Calculated properties

Crystal; Symmetry; Case; Functional; Remark; Result; measured
Pd6AlBBi; P-6; -; r2SCAN; -; N(E) within ~0.4 eV of EF 0.333 states/eV per atom; -
AgInBr4; P2_1/c; -; PBEsol+D3(BJ); -; hole effective mass (harmonic mean over directions) 0.974 mₑ; -
GeC; P-6m2; sheet, 3 layers; HSE06@PBE; -; ionization potential 5.3 eV; -
rock salt niobium carbide; -; -; PET-OMat-S (machine-learned potential); -; K0 284 GPa; bulk modulus = 296 GPa
H2CrO2; Cmc2_1; 2D sheet, 1 layer; r2SCAN; not the ground state; electron affinity 1.7 eV; -
α-quartz silica; P3_221; Ag_Si center, 1 in 9; PBE; -; mean distance between the dopant and its 4 nearest neighbours 2.003 Å; -
cubic Heusler Mn3Ge; -; -; PBEsol; doubtful; "lattice parameter along the a axis 5.685 Å; crystallographic density Dx 8.585 g/cc; avg. NN distance rNN 2.462 Å; minimum distance between any two atoms 2.462 Å"; -
orthorhombic nickel monosilicide; Pnma; -; PET-OMat-S (machine-learned potential); -; volume 12 A^3/atom; volume = 12.09 Å³/atom (diffraction)